Within GGA-PBEsol, In4PBiSb2 (space group Amm2) is found to have a Voigt–Reuss–Hill shear modulus of 19.20 GPa, a Young's modulus E in the Hill approximation of 50.28 GPa, a ν (Hill average) of 0.310, a polycrystalline P-wave velocity of 3.423 km/s, a shear sound speed (polycrystalline) of 1.797 km/s and a Debye temperature Θ_D from the average sound velocity of 186.7 K.

Within SevenNet-0+D3(BJ) (machine-learned potential), BiY3Ba4O10 (space group P1) (remark: without LO-TO splitting) is found to have an ω_max(Γ) of 613 1/cm.

Within HSE06, HfZnNiAl (space group P63mc) is found to have a density of states within about 0.2 eV of the Fermi energy of 0.242 states/eV per atom.

Ag2Au (space group I4/mmm) was studied in OFR2, where its enthalpy of formation equals -0.05 eV atom⁻¹.

ZnMg2STe2 (space group Imm2) was studied in PBEsol+D3(BJ), where its atomic volume equals 26.8 A^3/atom.

BiCsF4 (space group P4/mmm) was studied in GGA-PBEsol, where its calculated direct gap E_g,dir equals 4.566 eV.

AlTa7 (space group Cmmm) was studied in N12, where its atomic volume equals 17.3 A^3/atom.

cadmium metaborate (space group Cccm) (-0.8% [100] uniaxial strain) was studied in GGA-PBEsol, where its atomic volume equals 9.3 A^3/atom.

Within HSE06, greenockite (cadmium monosulfide) (biaxially strained by +4.5% in the (0001) plane, cell otherwise fixed) is found to have a calculated E_g of 1.92 eV. Experiment gives unstrained CdS (P63mc) a band gap of 2.42 eV (bulk).

TiMg6O8 (space group Fm-3m) was studied in mBJ, where its hole effective mass (harmonic mean over directions) equals 2.507 m0.

Within r²SCAN, coloradoite (mercury(II) telluride) (remark: doubtful: two programs disagree under PBEsol) is found to have a κ_l,avg (300 K) of 1.252 W/mK and an orientation-averaged phonon thermal conductivity at 300 K for isotopically pure material of 1.254 W/mK. In the lab, HgTe (F-43m) shows a thermal conductivity of 2.1 W/(m K) (293 K).

ScAuGe (space group F-43m) was studied in HSE06, where its calculated E_g equals 0.53 eV.

Within PET-MAD-S 1.6 (machine-learned potential), InSb2 (space group P-3m1) is found to have an enthalpy of formation of 0.02 eV atom⁻¹.

Within AM05, CoMo3 (space group Cmmm) is found to have an enthalpy of formation of 0.06 eV atom⁻¹.

PbS (space group R3m) was studied in HISS, where its calculated E_g equals 2.22 eV. Experiment gives PbS (Fm-3m) a band gap of 0.41 eV (powder, diffuse reflectance).

LiMgPdSn-type AlNiCoMn was studied in r²SCAN, where its density of states within about 0.2 eV of the Fermi energy equals 0.203 states/eV per atom, its Fermi-surface average of v_F equals 8.013 10⁵ m/s, its spin polarization near the Fermi level equals 96.17 % and its maximum local spin moment equals 3.423 μB.

Within AM05+U, BiY2O2 (space group I4/mmm) is found to have a calculated E_g of 0.00 eV. Experiment gives it a band gap of 0 eV (a metal, no gap).

PtW (space group P4/nmm) was studied in PET-OMAD-S (machine-learned potential), where its Voigt–Reuss–Hill shear modulus equals 78.35 GPa, its Young's modulus E in the Hill approximation equals 215.0 GPa, its c11 equals 462.9 GPa, its c12 equals 174.2 GPa, its c13 equals 206.0 GPa and its c33 equals 426.1 GPa.

NaIrSe2 (space group P-3m1) was studied in GGA-PBEsol, where its hole effective mass (harmonic mean over directions) equals 0.913 m0, its Voigt–Reuss–Hill shear modulus equals 33.59 GPa, its Young's modulus E in the Hill approximation equals 85.68 GPa, its c11 equals 146.2 GPa and its c12 equals 50.62 GPa.

Within HSE12, AuSn2 (space group I4/mcm) is found to have an atomic volume of 23.7 A^3/atom. In experiments on AuSn2 (Pbca), the volume is 23.88 Å³/atom (diffraction).

Within r2SCAN+D3(BJ), LaK2RbBr6 (space group R3) (+0.5% (0001) biaxial strain) is found to have a relative permittivity ε_r (electronic contribution, averaged over directions) of 2.545, a mean long-wavelength refractive index of 1.595 and a birefringence (n_e − n_o) of -0.003.

SnV6Sb (space group Pm-3) was studied in r²SCAN, where its atomic volume equals 14.9 A^3/atom.

Cu6Si2N (space group Fm-3m) was studied in PET-OMAD-S (machine-learned potential), where its atomic volume equals 11.6 A^3/atom.

FeAs2O (space group Pmc21) (-3.6% [100] uniaxial strain) was studied in r2SCAN+rVV10, where its maximum local spin moment equals 3.153 μB.